compound & space group & case & experimental value & theory & V/N [Å^3/atom] \\
\hline
AgYS2 & No. 109 & - & - & PBE & 22.3 \\
CsO3 & P21/m & - & - & r2SCAN & 20.3 \\
CoTiNbO6 & No. 146 & NM calculation & - & r²SCAN+U & 11.1 \\
LaCuOTe & No. 129 & - & - & PBE & 20.7 \\
LiNbB3 & No. 166 & - & - & r2SCAN & 10.5 \\
RbAu2Br5Cl2 & No. 15 & - & - & r²SCAN+rVV10 & 30.5 \\
Fe2OF4 & No. 10 & - & - & r²SCAN+U & 13.4 \\
Ba2BiInS5 & No. 36 & - & volume 27.36 Å³/atom (293 K, diffraction) & PBE & 28.1 \\
Li3V2O5 & C2/m & - & - & r²SCAN+U & 8.5 \\
EuGa2H8 & C2/m & - & - & r2SCAN & 12.4 \\
EuSi(PO4)2 & No. 81 & - & - & r2SCAN & 14.4 \\
RbMgSb & P4/nmm & - & - & r²SCAN+rVV10 & 33.4 \\
LiTcO4 & No. 216 & - & - & PBE & 25.6 \\
BaSrHf2O6 & I-42m & - & - & r²SCAN+rVV10 & 14.0 \\
CePt3Cr4O12 & No. 204 & - & - & r²SCAN+U & 10.4 \\
Na2FeSiSe4 & I-4 & - & - & r2SCAN & 25.9 \\
Ga3MoO6 & No. 11 & - & - & r²SCAN+U & 11.2 \\
TaIrB & No. 62 & - & - & PBE & 12.7 \\
Re2CoRuOs4 & No. 38 & - & - & r2SCAN & 13.6 \\
RbCoO2 & Ima2 & - & - & r²SCAN+U & 16.5 \\
LaMgSnI & No. 164 & - & - & PBE & 37.6 \\
Ag2NiCoF6 & No. 14 & - & - & PBE & 12.9 \\
LiNbO3 & No. 87 & - & LiNbO3 (R3c): volume 10.61 Å³/atom (293 K, diffraction) & r2SCAN & 18.1 \\
In3GaAl2O9 & Cm & - & - & r2SCAN & 11.1 \\